{"formula": "Zn3WN4", "sg": "Pmn21", "case": "face: (0 1 0), atoms: as cut", "xc": "a search for surface states (r²SCAN)", "calculated combined extension of occupied and unoccupied surface states into the gap [eV]": 1.19, "calculated extent of occupied surface states into the band gap [eV]": 0.15, "calculated extension of empty surface states into the gap from the conduction band edge [eV]": 1.04}
{"formula": "LaMg6Ga2", "sg": "P4/mmm, #123", "case": "(1 1 3) surface", "xc": "r2SCAN", "E_surf [J/m2]": 0.90}
{"formula": "LaSbO4", "sg": "P2_1/c, #14", "xc": "r²SCAN+rVV10", "enthalpy of formation [eV/atom]": -2.63}
{"formula": "Y5Tl2Te2", "sg": "Cmce, #64", "xc": "r2SCAN", "modulus of rigidity [GPa]": 30, "tensile modulus [GPa]": 79}
{"formula": "Mg2SnSiAs4", "sg": "I-4, #82", "xc": "r²SCAN+rVV10", "enthalpy of formation [eV/atom]": -0.40}
{"formula": "DyTl", "sg": "Pm-3m, #221", "xc": "r2SCAN", "average volume per atom [A^3/atom]": 26.7, "lab value": "volume 26.22 Å³/atom (diffraction)"}
{"formula": "Mg4TeSe2S", "sg": "P-4m2", "xc": "vdW-DF3-opt2", "average volume per atom [A^3/atom]": 27.1}
{"formula": "ZrNbN2", "sg": "P4/mmm, #123", "xc": "r²SCAN+rVV10", "incompressibility [GPa]": 295}